Computed values

[DFT (r2SCAN)] monoclinic Si17C18 (space group Cm): volume = 10.2 Å³ per atom
[Boltzmann equation in r²SCAN] orthorhombic SnGe2O6 (space group Pbcn): share of the lattice thermal conductivity that is tunnelling between modes at 300 K by the Boltzmann equation in r2SCAN = 4.09 %, ratio of the best direction's lattice thermal conductivity to the worst's at 300 K by the Boltzmann equation in r2SCAN = 1.22, lattice thermal conductivity in r2SCAN at 300 K in the worst direction = 14.2 W/(m K), mean width of the phonons, as a share of their frequency, at 300 K by the Boltzmann equation in r2SCAN = 0.95 %, mean lattice thermal conductivity at 300 K by the Boltzmann equation in r2SCAN = 16.18 W/(m K)
[DFT (r2SCAN)] tetragonal MnCu7 (space group I4/mmm): shear modulus = 55 GPa, Young's modulus = 148 GPa
[DFT (r2SCAN)] hexagonal CaAlO(BO3) (space group P63): volume = 15.8 Å³ per atom [experiment: CaAlO(BO3) (Ccc2): volume = 12.89 Å³/atom (diffraction)]
[r²SCAN, at 300 K with vibrations] tetragonal BeSiP2 (space group I-42d): volume at 300 K with vibrations by r2SCAN = 16.84 Å³ per atom
[hybrid DFT (HSE06)] monoclinic ZnGaGeN3 (space group P21): calculated least direct gap = 3.18 eV, calculated band gap with spin-orbit coupling = 3.18 eV, density = 6.08 g/cm³, energy above competing phases = 3 meV/atom [experiment: ZnGaGeN3 (alloy, P63mc): band gap = 3.03 eV (diffuse reflectance)]
[Boltzmann equation in r²SCAN+rVV10] trigonal MgCd2As2 (space group P-3m1), temperature: 300: mean width of the phonons, as a share of their frequency, at 300 K by the Boltzmann equation in r2SCAN = 9.30 %
[DFT (r2SCAN)] tetragonal SrBi2Ti2Nb2O12 (space group P-4m2): width of the clear window above the lowest plasmon = 0.00 eV, width of the hyperbolic range of photon energy = 0.00 eV, chroma C* = 18, lightness L* = 33, redness a* = 1, yellowness b* = -18
[r²SCAN+rVV10] monoclinic CsYCd2Te4 (space group C2/m): density = 5.36 g/cm³, energy above competing phases = 45 meV/atom, cohesive energy = 3.29 eV/atom
[r²SCAN+rVV10] tetragonal CuCd2AlTe4 (space group I-42m): energy of formation = -0.44 eV per atom
[r²SCAN+rVV10] rhombohedral Li2PbSnBi6 (space group R3m): volume = 31.3 Å³ per atom
[DFT (r2SCAN)] orthorhombic TiGe3O8 (space group Cmmm), temperature: 300: lattice thermal conductivity in its best direction at 300 K by the Boltzmann equation in r2SCAN = 29.32 W/(m K), mean lattice thermal conductivity with one isotope of each element at 300 K by the Boltzmann equation in r2SCAN = 24.30 W/(m K), share of the heat-carrying phonons' scattering that is by four-phonon collisions at 300 K by the Boltzmann equation in r2SCAN = 3.9 %, free path beyond which half of the heat is carried at 300 K by the Boltzmann equation in r2SCAN = 44.9 nm, lattice thermal conductivity along a at 300 K by the Boltzmann equation in r2SCAN = 20.94 W/(m K), lattice thermal conductivity along b at 300 K by the Boltzmann equation in r2SCAN = 20.67 W/(m K)